We ran PBE on a Hf-on-Sc substitution (Hf_Sc) in hexagonal Laves phase ScRu2 (8.33% Hf doping) and found that its a is 5.126 Å, its length of lattice vector c is 8.641 Å, its doped-site bond distance d_avg, averaged over the 16 nearest neighbours is 3.064 Å and its relative change in volume per atom is -0.068 %.
We ran PBE on an O-on-N substitution (O_N) (site 3 of 3) in YSc5N6 in P-3m1, #164 (4.17% O doping) and found that its a is 3.240 Å, its length of lattice vector c is 15.88 Å, its doped-site bond distance d_avg, averaged over the 6 nearest neighbours is 2.317 Å and its relative change in volume per atom is -0.215 %.
When Ta substituting for Mo in TiMo in Pm-3m (1 in 16) is calculated with PBEsol, the a is 3.133 Å, the doped-site bond distance d_avg, averaged over the 8 nearest neighbours is 2.770 Å and the relative change in volume per atom is 0.699 %.
We ran PBEsol on Fe substituting for Cu (next to 12 Cu) in Cu3Ge in P-6m2 (8.33% Fe) and found that its a is 2.685 Å, its length of lattice vector c is 8.264 Å, its doped-site bond distance d_avg, averaged over the 12 nearest neighbours is 2.608 Å and its relative change in volume per atom is 0.306 %.
We ran PBEsol on Ga2PAs in P3m1 and found that its a is 3.909 Å and its length of lattice vector c is 19.34 Å.
When a Pb-on-Ga substitution (Pb_Ga) (next to 4 Bi) in InGa2SbBi2 in P3m1, #156 (1 of 8 replaced) is calculated with r2SCAN, the a is 4.591 Å, the length of lattice vector c is 11.24 Å, the doped-site bond distance d_avg, averaged over the 4 nearest neighbours is 3.008 Å and the relative change in volume per atom is 3.160 %.
We ran PBE+D3(BJ) on 1T-SnSSe ((0001) biaxial strain, ε∥ = +0.75%) and found that its a is 3.782 Å and its length of lattice vector c is 5.864 Å.
When a Zr-on-Sc substitution (Zr_Sc) in B2 ScRu in Pm-3m, #221 (6.25% Zr doping) is calculated with r2SCAN, the a is 3.197 Å, the doped-site bond distance d_avg, averaged over the 8 nearest neighbours is 2.754 Å and the relative change in volume per atom is 0.335 %.
We ran PBE on Br substituting for Te in a sheet of Sb2Se2Te (under +1.5% of biaxial strain in its plane, 1 in 7) and found that its a is 4.209 Å, its thickness t measured between outermost atomic centres is 6.887 Å, its doped-site bond distance d_avg, averaged over the 3 nearest neighbours is 3.094 Å and its per-atom area change ΔA/A0 is 0.000 %.
When a N-on-Se substitution (N_Se) (site 1 of 3) in WMoSSe3 in P3m1, #156 (1 of 12 replaced) is calculated with rev-vdW-DF2, the a is 3.246 Å, the length of lattice vector c is 12.83 Å, the doped-site bond distance d_avg, averaged over the 3 nearest neighbours is 2.005 Å and the relative change in volume per atom is -1.736 %.
When InS in P6_3/mmc, #194 is calculated with PBE+D3(BJ), the a is 3.876 Å, the length of lattice vector c is 16.16 Å, the D_calc is 4.640 g/cm³, the mean NN distance is 2.531 Å and the average spacing between adjacent layers is 8.080 Å. When InS (orthorhombic, Pnnm) is measured, the density is 5.2 g/cm³ (298 K).
When an Al-on-Si substitution (Al_Si) (site 2 of 2) in ordered Sn0.125Si0.375Ge0.5 in Pmm2, #25 (1 of 12 replaced) is calculated with PBEsol, the a is 4.020 Å, the lattice constant b is 8.044 Å, the length of lattice vector c is 5.721 Å, the doped-site bond distance d_avg, averaged over the 4 nearest neighbours is 2.457 Å and the relative change in volume per atom is 0.622 %.
We ran PBE on InGa3As2Sb2 in P3m1, #156 ((0001) biaxial strain, ε∥ = +1.6%) and found that its a is 4.360 Å and its length of lattice vector c is 14.14 Å.
We ran PBE on a Bi-on-Pb substitution (Bi_Pb) in SrPbNb2O6 in P4/mmm, #123 (1 of 4 replaced) and found that its a is 4.065 Å, its length of lattice vector c is 8.177 Å, its doped-site bond distance d_avg, averaged over the 12 nearest neighbours is 2.977 Å and its relative change in volume per atom is 0.095 %.
When Ga2Al2N3As in P3m1, #156 is calculated with PBE, the a is 3.321 Å and the length of lattice vector c is 11.38 Å.
We ran PBEsol on Sr2ZrTiO6 in I4/m, #87 and found that its a is 5.618 Å and its length of lattice vector c is 8.084 Å.
We ran PBE on an In-on-vanadium substitution (In_V) in MnB2VO6 in R-3, #148 (1 of 4 replaced) and found that its a is 4.695 Å, its length of lattice vector c is 14.95 Å, its doped-site bond distance d_avg, averaged over the 6 nearest neighbours is 2.172 Å and its relative change in volume per atom is 2.130 %.
When NbCo2 in I4_1/amd, #141 ((001) biaxial strain, ε∥ = -1%) is calculated with PBE, the a is 4.703 Å and the length of lattice vector c is 6.788 Å.
When Ag3Zn2 in R-3m is calculated with PBE, the a is 2.906 Å and the length of lattice vector c is 34.45 Å.
When an Al-on-Sn substitution (Al_Sn) in NbSnS2 in P6_3/mmc, #194 (1 of 8 replaced) is calculated with PBE, the a is 3.337 Å, the length of lattice vector c is 17.42 Å, the doped-site bond distance d_avg, averaged over the 2 nearest neighbours is 2.701 Å and the relative change in volume per atom is -1.282 %.
When ZrMoN2 in P-6m2, #187 is calculated with PBE, the a is 3.004 Å, the length of lattice vector c is 5.650 Å, the D_calc is 8.090 g/cm³, the mean NN distance is 2.199 Å and the smallest interatomic separation is 2.159 Å.
When a Nb-on-vanadium substitution (Nb_V) in VWN2 in Pmm2, #25 (1 of 8 replaced) is calculated with PBEsol, the a is 2.755 Å, the lattice constant b is 2.811 Å, the length of lattice vector c is 4.849 Å, the doped-site bond distance d_avg, averaged over the 6 nearest neighbours is 2.154 Å and the relative change in volume per atom is 1.587 %.
We ran PBE on a Sb-on-Ta substitution (Sb_Ta) in BaSrHfTaO6 in F-43m, #216 (1 of 4 replaced) and found that its a is 8.313 Å, its doped-site bond distance d_avg, averaged over the 6 nearest neighbours is 2.243 Å and its relative change in volume per atom is 2.014 %.
When RuPdSi4 in R-3m, #166 is calculated with PBEsol, the a is 4.004 Å and the length of lattice vector c is 19.78 Å.
When a vanadium-on-Ti substitution (site 1 of 3) in ordered Zr0.25Ti0.75O2 in Pm, #6 (1 of 6 replaced) is calculated with PBEsol, the a is 6.027 Å, the lattice constant b is 3.785 Å, the length of lattice vector c is 9.135 Å, the doped-site bond distance d_avg, averaged over the 5 nearest neighbours is 1.860 Å and the relative change in volume per atom is -0.950 %.
We ran r2SCAN+rVV10 on MoO3-II in P21/m and found that its a is 3.906 Å, its lattice constant b is 3.677 Å and its length of lattice vector c is 7.077 Å. Measurements on MoO3 (P21/m) find a = 3.954, b = 3.687, c = 7.095 Å (on the paper's own axes).
When Al substituting for Si (site 3 of 3) in PbSiC2 in P3m1 (1 in 12) is calculated with PBEsol, the a is 3.387 Å, the length of lattice vector c is 16.93 Å, the doped-site bond distance d_avg, averaged over the 4 nearest neighbours is 2.074 Å and the relative change in volume per atom is 0.178 %.
When ordered WS1.5Se0.5 in Pmn2_1, #31 is calculated with PBE+D3(BJ), the a is 3.184 Å, the lattice constant b is 12.35 Å and the length of lattice vector c is 5.509 Å.
We ran PBEsol on Sr2GaTaO6 in I4/m, #87 and found that its a is 5.549 Å and its length of lattice vector c is 7.935 Å. Measurements on it find a = 5.575, c = 7.895 Å (298 K, diffraction).
We ran PBEsol on ordered Hf0.5Zr0.5N in Pmma, #51 and found that its a is 5.413 Å, its lattice constant b is 3.144 Å and its length of lattice vector c is 5.444 Å.
We ran LDA on ZrTiSi2 in P21/m and found that its a is 5.112 Å, its lattice constant b is 3.673 Å, its length of lattice vector c is 6.696 Å and its β (conventional cell) is 91.31 °.
When PdNiSi2 in Pmc21 is calculated with PBEsol, the a is 3.348 Å, the lattice constant b is 5.844 Å, the length of lattice vector c is 5.383 Å, the D_calc is 6.977 g/cm³, the mean NN distance is 2.327 Å and the smallest interatomic separation is 2.302 Å.